With hybrid DFT (HSE06), we obtain for D019 GaFe3 (ε_biax = +0.8% in the (10-10) plane) a magnetic moment of 2.18 μB per atom.
With PBEsol+SOC, we obtain for antiperovskite MgCo3C a magnetic moment of 0.20 μB per atom.
With rVV10, we obtain for V3S2Se3Te (Cm) a magnetic moment of 0.28 μB per atom.
With DFT (r2SCAN), we obtain for Mn4PtNi (Cmmm) (remark: doubtful: it relaxed to a cell whose proportions differ from the given one's by over 8%) a magnetic moment of 2.87 μB per atom.
Calculations on AgCo2Zr2 (Immm) (ε_biax = -1.5% in the (001) plane) with DFT (r2SCAN) yield a magnetic moment of 0.14 μB per atom.
Calculations on rutile MoO2 (P42/mnm) with MS-PBEl yield a magnetic moment of 0.67 μB per atom.
With HISS, we obtain for SnCrO2 (P63/mmc) (ε_biax = -0.75% in the (11-20) plane) a magnetic moment of 0.75 μB per atom.
Calculations on 1T-vanadium(IV) telluride with rVV10 yield a magnetic moment of 0.39 μB per atom.
With DFT (LDA), we obtain for InMnAg2O4 (C2/m) a magnetic moment of 0.00 μB per atom.
Calculations on Co4AgTa (F-43m) with hybrid DFT (HSE06) yield a magnetic moment of 1.09 μB per atom.
Calculations on Co3IrNb2 (R-3m) (lattice fixed to that of Zr2IrCo3) with r2SCAN+rVV10 yield a magnetic moment of 0.96 μB per atom.
Calculations on CuBrCl (P2/m) with rev-vdW-DF2 yield a magnetic moment of 0.15 μB per atom.
With LDA+U, we obtain for cupric selenite (P-1) (under an applied pressure of 8 GPa) (remark: not the ground state) a magnetic moment of 0.20 μB per atom. When CuSeO3 (Pnma) at ambient pressure is measured, the saturation moment per atom is 0.14 μB (powder, magnetometry).
With HISS, we obtain for AuNi2Pt3 (P4/mmm) a magnetic moment of 0.57 μB per atom.
With PBEsol+SOC, we obtain for Ni2Co5Mn (I4/mmm) (lattice fixed to that of MnCo5Pt2) a magnetic moment of 1.64 μB per atom.
Calculations on CuTi3 (Fm-3m) (lattice fixed to that of Ti3Ir) with DFT (r2SCAN) (remark: doubtful: the cells may be in different spin or electronic states, so their differences needn't come from the stated change) yield a magnetic moment of 1.08 μB per atom.
Calculations on In4Co6VMn (C2/m) with optB86b-vdW yield a magnetic moment of 0.52 μB per atom.
With r2SCAN+D3(BJ), we obtain for Cu2MoBr6 (R-3) (-1.2% biaxial strain in the (0001) plane) a magnetic moment of 0.22 μB per atom.
With SCAN, we obtain for VMoSe4 (P-6m2) a magnetic moment of 0.17 μB per atom.
Calculations on RuLaSrBaO6 (R3) (uniaxial strain ε = +3% along [11-20]) with rev-vdW-DF2 (remark: not the ground state) yield a magnetic moment of 0.30 μB per atom.
With hybrid DFT (HSE06), we obtain for cesium hexachloroplutonate(IV) (P-3m1) (ε_biax = +0.8% in the (11-20) plane) a magnetic moment of 0.44 μB per atom.
Calculations on manganese aluminum (Pm-3m) ((111) in-plane biaxial strain of +2%, no out-of-plane cell relaxation) with r2SCAN+SOC yield a magnetic moment of 1.68 μB per atom.
Calculations on Cu2V (Cmcm) (lattice fixed to that of VAu2) with WC yield a magnetic moment of 0.00 μB per atom.
With r2SCAN+rVV10, we obtain for SnMnSr (P4/nmm) a magnetic moment of 0.00 μB per atom.